Within DFT (LDA), tetragonal hydrogen chloride (I4mm) (pressure: 1 GPa) is found to have a volume of 14.9 Å³ per atom. Measurements on HCl (Cmc21) at ambient pressure find a volume of 19.77 Å³/atom (diffraction). Within HSE06@PBE, trigonal AlGaN2 (P3m1) ((0001) biaxial strain, ε = -1%) is found to have a calculated lowest direct bandgap of 4.140 eV. hexagonal NbSiC2 (P63mc) was studied in DFT (LDA), where its volume equals 12.1 Å³ per atom. tetragonal SnZnO2 (P4/nmm) was studied in rev-vdW-DF2, where its formation energy per atom equals -1.30 eV/atom. monoclinic PtP2SnSe6 (C2) (+0.5% axial strain in the [001] direction) was studied in rev-vdW-DF2, where its longest Sn bond length in the first coordination shell equals 3.270 angstrom and its mean lateral strain ε_lat equals -0.068 %. Within DFT (PBEsol), tetragonal Mo2YKO6 (P4/mmm) is found to have a density of states within about 0.2 eV of the Fermi energy of 0.357 states/eV per atom. TiGeSiO6 (P2) (-3% uniaxial strain along [010]) was studied in DFT (PBEsol), where its volume equals 16.6 Å³ per atom. Within DFT (PBEsol), FeAlO3 (R32) (remark: not the ground state) is found to have a lattice parameter a of 4.926 angstrom, a c-axis length of 13.26 angstrom, a D_calc of 4.676 g cm⁻³ and a mean nearest-neighbour (NN) spacing of 1.905 angstrom. rhombohedral Al4PAs2Sb (R3m) (-0.5% axial strain in the [0001] direction) was studied in DFT (r2SCAN), where its energy relative to the unstrained structure equals 0.250 meV/atom and its stress along the uniaxial loading direction (positive for tension) equals -0.670 GPa. Within TASK, monoclinic Al3GaN4 (Pm) is found to have a hole conductivity effective mass (directional harmonic mean) of 0.701 m_e. orthorhombic MgNa2Se2 (Ibam) (+1.2% axial strain in the [001] direction) was studied in PBE0, where its calculated band gap equals 3.78 eV. Within DFT (LDA), rhombohedral Ir3RuGeSi3 (R3) is found to have a volume of 13.3 Å³ per atom. Within DFT (PBEsol), rhombohedral Sn2PdAgAu4 (R3m) is found to have a formation energy per atom of -0.13 eV/atom. Within SCAN, cubic ZnCoFeSi (F-43m) (pressure: 6 GPa) is found to have a total magnetic moment per atom of 0.99 μB per atom. orthorhombic Sn2GeSi (Pmm2) ((001) biaxial strain, ε = -1%) was studied in GFN1-xTB (tight binding) (remark: without LO-TO splitting), where its highest-frequency Γ mode without LO–TO splitting equals 348 1/cm. diamond (carbon) ((001) biaxial strain, ε = +3.6%) was studied in SCC-DFTB (tight binding), where its energy relative to the unstrained structure equals 54.17 meV/atom and its mean in-plane stress σ∥ (positive = tensile) equals 40.01 GPa. Within DFT (PBEsol), cubic CSiO4 (F-43m) (remark: without LO-TO splitting) is found to have a highest-frequency Γ mode without LO–TO splitting of 1305 1/cm. rock-salt SnP (Fm-3m) was studied in DFT (LDA) (remark: doubtful: it includes the strain energy of another functional's geometry), where its formation energy per atom equals -0.07 eV/atom. hexagonal tin dioxide (P6222) was studied in DFT (PBE) (remark: without LO-TO splitting), where its highest-frequency Γ mode without LO–TO splitting equals 857 1/cm. Experiment gives SnO2 (rutile, P42/mnm) a highest zone-centre phonon of 777 cm⁻¹ (single crystal, B2g mode). Within vdW-DF-cx, Sc2InGaS6 (R3) is found to have a ΘD (elastic) of 328.7 K. Within DFT (PBE), monoclinic Ti3Te4 (C2/m) (+1% biaxial strain in (001), no Poisson relaxation) is found to have a density of states within about 0.2 eV of the Fermi energy of 0.984 states/eV per atom, an energy relative to the unstrained structure of 1.868 meV/atom and a mean in-plane stress σ∥ (positive = tensile) of 1.254 GPa. Within PET-MAD-S 1.6 (machine-learned potential), an atomically thin sheet of NbSeI2 (biaxial in-plane strain ε = -1.2%) is found to have an energy relative to the unstrained structure of 2.338 meV/atom and an avg. in-plane σ2D (tension > 0) of -0.662 N/m. In2AlGaSe6 (P-6m2) was studied in DFT (PBEsol), where its D_calc equals 5.460 g cm⁻³, its mean nearest-neighbour (NN) spacing equals 2.567 angstrom, its lattice parameter a equals 4.173 angstrom, its c-axis length equals 16.14 angstrom and its average first-shell bond length around the Se site equals 2.604 angstrom. ZrNBr (Pmmn) (+0.8% biaxial strain in the (001) plane) was studied in PBE+D3(BJ) (remark: doubtful), where its hole conductivity effective mass (directional harmonic mean) equals 0.670 m_e.